Simulation summary

diiridium phosphide (Fm-3m); r2SCAN meta-GGA; electronic density of states near the Fermi level (within about 0.2 eV) 0.268 states/eV per atom; average band velocity magnitude at E_F 10.99 10⁵ m/s
Ba2PCl (R-3m); DFT (PBEsol); computed E_g 1.04 eV
Mo2Nb3N5 (R-3m); DFT (PBEsol); electronic density of states near the Fermi level (within about 0.2 eV) 0.606 states/eV per atom
h-magnesia (P63/mmc); DFT (PBE); energy relative to the rock-salt phase 37.03 meV/atom
NbWS2Se2 (P3m1); GFN1-xTB (tight binding); bulk modulus B 56 GPa
Fe2Co4PbSi (R-3m); DFT-LDA; magnetic moment per atom 1.13 μ_B/atom
SnGeS2 (Pmc21); DFT-LDA (remark: doubtful: it includes the strain energy of another functional's geometry); formation energy -0.44 eV atom⁻¹
orthorhombic chromium monoboride, [010] axis strained uniaxially by +2%; r2SCAN+rVV10; atomic volume 8.3 Å^3/atom [expt.: unstrained CrB (Cmcm): volume = 8.55 Å³/atom (diffraction)]
PbAs2S2Te2 (R-3m); DFT-LDA (remark: doubtful: the gap is so narrow that the bands may be inverted); m_e* 0.08 m_e
CrTiHfN3 (P3m1), ε = +2.4% along [0001], all other strain components zero; DFT (PBEsol); average nearest-neighbor distance 2.125 Å; shortest Cr–neighbor distance in the first coordination shell 2.062 Å; longest center-to-vertex distance in the Cr coordination polyhedron 2.123 Å
Co2NiP2O8 (P21/c); PBE+U; formation energy -2.15 eV atom⁻¹
CuGaW2O8 (P2), under biaxial strain of +1% in the (010) plane; DFT (PBE); m_e* 1.48 m_e
Na3Ag2Cl5 (C2/m); DFT (PBE); m_e* 0.38 m_e
ThAl2 (P6/mmm), [0001] axis strained uniaxially by +2.4%; r2SCAN meta-GGA; unit-cell edge length a 4.377 Å; lattice parameter c 4.291 Å; density 6.670 g/cm³; average nearest-neighbor distance 2.790 Å; shortest Al–neighbor distance in the first coordination shell 2.527 Å; longest center-to-vertex distance in the Al coordination polyhedron 2.527 Å [expt.: unstrained ThAl2 (AlB2 type, P6/mmm): a = 4.393, c = 4.164 Å (X-ray powder diffraction); unstrained ThAl2 (P6/mmm): density = 6.822 g/cm³ (X-ray density)]
CdSnBr6 (R3); PBE+D3(BJ); lowest optical-branch frequency at the BZ center (negative for an imaginary mode) 43.36 cm^-1; mean high-frequency relative permittivity 4.280; static refractive index n(0) averaged over directions 2.069
Y3Si2Br (P-3m1); PET-OMAD-S (machine-learned potential); atomic volume 24.8 Å^3/atom